We ran BLYP on NdAlO₃ (space group R3̄c) (remark: 4f levels left out) and found that its theoretical bandgap is 4.45 eV.

When ZnCr₂Se₄ (space group Fd3̄m) is calculated with optB86b-vdW, the heat of formation is -0.57 eV atom⁻¹.

We ran CAM-B3LYP on Rb2Zn3(SeO3)4 (space group P21/c) (on the r2SCAN structure) and found that its theoretical minimum direct band gap is 8.79 eV.

When phenakite-type Li₂BeF₄ is calculated with r2SCANh, the heat of formation is -3.37 eV atom⁻¹. In the lab, it shows a formation enthalpy of -544.25 kcal/mol (298 K).

When Fe2P (space group P-62m) is calculated with PBE+D3, the magnetic moment is 0.95 μB per atom. Experimentally, it has a saturation moment per atom of 0.9567 μB (hexagonal Fe2P type, magnetisation).

When Na₃MoO₄Cl (space group P4/nmm) is calculated with HSEsol, the theoretical bandgap is 6.07 eV.

We ran MS2 on AuGa2 (space group Fm-3m) and found that its heat of formation is -0.25 eV atom⁻¹.

When spinel CdFe₂O₄ (geometry: r2SCAN+U) is calculated with r2SCAN+U with independent particles and HSE06's gap, where absorption reaches 1 per μm (remark: by direct transitions alone, 0.08 eV above the indirect gap), the theoretical optical gap is 3.47 eV. Measurements on CdFe2O4 (Fd-3m) find a band gap of 2.3 eV.

When La2Ti2O7 (space group P21) is calculated with LDA (remark: of the electrons alone, at long wavelengths), the RI is 2.41 and the Δn is 0.116.

We ran r2SCAN+rVV10 on RuIn₃ (space group P4₂/mnm) and found that its unit-cell parameter a is 6.998 Å and its unit-cell edge length c is 7.251 Å. When it is measured, a = 7.003, c = 7.247 Å (diffraction).

When Be (space group P6₃/mmc) is calculated with PBE+D3 (remark: the same as without the splitting, since it has no polar mode), the ω_max(Γ) with LO-TO splitting is 753 cm⁻¹.

When ZrCl₄ (space group P2/c) is calculated with rVV10, the heat of formation is -2.02 eV atom⁻¹. Experimentally, it has a formation enthalpy of -980.5 kJ/mol, or -2.032 eV/atom (single crystal, 298 K).

We ran PBE+D3 on spinel HgCr₂S₄ (remark: D3 may have made this false) and found that its theoretical bandgap is 0.00 eV. In the lab, HgCr2S4 (Fd-3m) shows an optical gap of 1.4 eV (spinel, 298 K).

When chalcopyrite CuFeS₂ is calculated with vdW-DF-cx (remark: the same as without the splitting, since it is a metal in vdW-DF-cx), the ω_max(Γ) with LO-TO splitting is 379 cm⁻¹.

We ran revTPSS on K₃Ta₂AsSe₁₁ (space group Cc) and found that its theoretical minimum direct band gap is 1.35 eV.

We ran B3LYP on forsterite (Mg₂SiO₄) (space group Pnma) and found that its theoretical minimum direct band gap is 6.99 eV. Measurements on it find a band gap of 8.8 eV (forsterite).

When rock-salt BaS (using the r2SCAN-rVV10 relaxed structure) is calculated with CAM-B3LYP, the theoretical minimum direct band gap is 6.12 eV. Experiment gives it a smallest direct gap of 3.94 eV (NaCl structure, 2 K, at X).

We ran rev-vdW-DF2 on CaFe₄Sb₁₂ (space group Im3̄) and found that its V/N is 22.6 A^3/atom.

We ran r2SCAN+D4 on NbFeSb half-Heusler and found that its V/N is 17.2 A^3/atom.

When HgIn₂Te₄ (space group I4̄2m) is calculated with HSEsol, the heat of formation is -0.40 eV atom⁻¹.

We ran vdW-DF2 on zircon-type YVO₄ and found that its unit-cell parameter a is 7.255 Å and its unit-cell edge length c is 6.441 Å. Experiment gives it a = 7.123, c = 6.292 Å (zircon type).

When NdB₆ (space group Pm3̄m) is calculated with PBEsol, the bulk modulus B is 181 GPa. In the lab, it shows a bulk modulus of 205 GPa (200 K, from elastic constants).

We ran r²SCAN on NaCl-type YbP and found that its magnetic moment is 0.33 μB per atom.

We ran HSE06+D3 on stibnite (Sb₂S₃) and found that its theoretical bandgap is 1.68 eV. As measured, it has a band gap of 1.7 eV (antimonite).